Computed values

PET-OMat-S (machine-learned potential) predicts that intermetallic CaZrPt2Sn (I-4m2) has an elastic constant C44 of 17.61 GPa, a Poisson's ratio (Hill average) of 0.398, a longitudinal speed of sound in a polycrystal of 3.723 km/s, a transverse speed of sound in a polycrystal of 1.531 km/s and an elastic Debye temperature of 182.6 K. hybrid DFT (HSE06) gives SnPbHgO2Cl2 (Cm) a calculated smallest direct gap of 2.992 eV. hybrid DFT (HSE06) predicts that VMnAl (I4mm) (remark: without LO-TO splitting) has a top optical phonon of 438 cm⁻¹. hybrid DFT (HSE06) predicts that the lanthanum zinc tin silicide LaZnSn2Si (I4mm) (using the LaZnAl2Si cell parameters) has a density of states within about 0.2 eV of the Fermi level of 0.342 states/eV per atom. DFT (PBEsol) gives the silver lead bromide Ag2PbBr4 (C2/m) (-0.75% equibiaxial strain in (010)) a lowest optical phonon at the zone centre (negative if imaginary) of 11.20 cm⁻¹. DFT (PBEsol) predicts that tetragonal LaVO4 (I41/amd) (under 3 GPa) has a static permittivity of 12. DFT (r2SCAN) predicts that Pt2Si (I4/mmm) has a lowest optical phonon at the zone centre (negative if imaginary) of 136.9 cm⁻¹, a resistivity from phonons at 300 K (in the basal plane) of 4.691 μΩ cm, a resistivity from phonons at 300 K (along c) of 3.426 μΩ cm, an electron-phonon coupling constant λ of 0.265 and an electrons' mean free path at 300 K of 35.82 nm. Experimentally, Pt2Si (I4/mmm) has a resistivity of 35.2 μΩ cm (film, 295 K, four-point probe). BEEF-vdW gives intermetallic W4Ag (I4/mmm) a volume of 17 Å³ per atom. hybrid DFT (HSE06) predicts that Mg2Sn3S3Se2 (R-3m) has a density of 4.744 g/cm³, a mean distance to the nearest neighbour of 2.788 Å, a lattice constant a of 4.010 Å, a lattice constant c of 49.68 Å and a mean distance from the Sn site to its 6 nearest neighbours of 2.930 Å. DFT (PBEsol) predicts that the magnesium cadmium sulfide MgCd3S4 (R3m) (-4.5% equibiaxial strain in (10-10)) has a volume of 23 Å³ per atom. hybrid DFT (HSE06) predicts that the radium lanthanum bismuth oxide Ra2LaBiO6 (C2/m) has a calculated band gap of 3.5 eV. DFT-LDA gives Zr6CdAg (Pm-3) a density of states within about 0.2 eV of the Fermi level of 1.109 states/eV per atom.